When hafnium titanate (P4/nmm, #129) is calculated with DFT (PBEsol), the calculated direct gap Eg,dir is 1.260 eV.

We ran HSE06 hybrid DFT on wolframite-type GaTaO4 (P2/c) (+3% biaxial strain in the (001) plane) and found that its calculated direct gap Eg,dir is 5.284 eV, its strain energy per atom is 20.32 meV/atom and its average of the two in-plane principal stresses (tension taken as positive) is 9.543 GPa.

When C₄H₁₀N₁₂O₈ (C2/c, #15) is calculated with GW (G0W0@r²SCAN), the calculated direct gap Eg,dir is 6.386 eV.

When Pb₂CdSnTe₄ (R3m, #160) is calculated with TASK, the calculated direct gap Eg,dir is 1.393 eV.

When MgZrTe₂ (P6₃/mmc, #194) (under 2 GPa) is calculated with HSE06 hybrid DFT, the calculated direct gap Eg,dir is 0.763 eV and the hole effective mass (harmonic mean over directions) is 0.601 mₑ.

When Ca4Sb2S (I-42d) (+1% biaxial strain in the (001) plane) is calculated with HSE12s, the calculated direct gap Eg,dir is 1.781 eV.

We ran HSE06 hybrid DFT on Mg₄Hg₄S₇Se (P3m1, #156) and found that its calculated direct gap Eg,dir is 1.471 eV and its hole effective mass (harmonic mean over directions) is 0.450 mₑ.

We ran PBE0 on PbSnZnSe₃ (P2₁/m, #11) and found that its calculated direct gap Eg,dir is 2.024 eV.

When Li₁₀GeP₂S₁₂ (P4₂mc, #105) is calculated with r²SCAN+SOC, the calculated direct gap Eg,dir is 2.543 eV.

We ran HSE06 hybrid DFT on CaMg₂P₂ (I4/mmm, #139) and found that its calculated direct gap Eg,dir is 1.857 eV and its hole effective mass (harmonic mean over directions) is 0.423 mₑ.

When ZnSnCl₆ (R3̄, #148) (under biaxial strain of +3% in the (0001) plane, other dimensions fixed) is calculated with DFT (PBEsol), the calculated direct gap Eg,dir is 1.775 eV.

When LaBi₂O₄Cl (P4/mmm, #123) ((001) biaxial strain, ε = +1%) is calculated with HSE06 hybrid DFT, the calculated direct gap Eg,dir is 2.599 eV, the hole effective mass (harmonic mean over directions) is 0.984 mₑ and the median ħω of optical transitions is 7.399 eV. In experiments on unstrained LaBi2O4Cl (P21/c), the band gap is 2.79 eV (powder, optical absorption edge).

We ran HSE06+D3 on C6H8FNO2 (P41) and found that its calculated direct gap Eg,dir is 7.015 eV.

We ran r²SCAN+rVV10 on scheelite lutetium orthovanadate ((001) biaxial strain, ε = -0.8%) and found that its calculated direct gap Eg,dir is 3.075 eV. As measured, unstrained LuVO4 (I41/amd) has a band gap of 3.8 eV (single crystal).

When Ga₃Al₂P₄As (R3m, #160) (using the In₃Al₂P₄As cell parameters) is calculated with DFT (PBEsol), the calculated direct gap Eg,dir is 0.522 eV.

When Cs₃H₂F (Cmcm, #63) is calculated with r2SCAN meta-GGA, the calculated direct gap Eg,dir is 3.024 eV.

When Rb2PbSe2 (Ibam) is calculated with AK13, the calculated direct gap Eg,dir is 2.593 eV.

We ran TPSSh on CaTiGeO₅ (C2/c, #15) and found that its calculated direct gap Eg,dir is 4.016 eV.

We ran GLLB-SC on wolframite indium tantalate ((001) biaxial strain, ε = -0.5%) and found that its calculated direct gap Eg,dir is 6.441 eV.

We ran HSEsol on Pb₅S₂I₆ (C2/m, #12) and found that its calculated direct gap Eg,dir is 2.352 eV. As measured, it has an optical gap of 2.0 eV (approximate value, reflection spectra).

When KMgCuTe₂ (P2/c, #13) is calculated with HLE16, the calculated direct gap Eg,dir is 3.449 eV.

We ran r2SCAN meta-GGA on CaNbVO₆ (Cm, #8) (sheared by +3% between the [010] and [100] axes) and found that its calculated direct gap Eg,dir is 2.872 eV.

We ran DFT (PBEsol) on In₃AlSbP₂As (Ima2, #46) ((001) biaxial strain, ε = -2%) (remark: doubtful: the gap is so narrow that the bands may be crossed or inverted) and found that its calculated direct gap Eg,dir is 0.073 eV.

We ran DD-r²SCANH on C6H28N6S6Ge2 (P-1) and found that its calculated direct gap Eg,dir is 5.031 eV.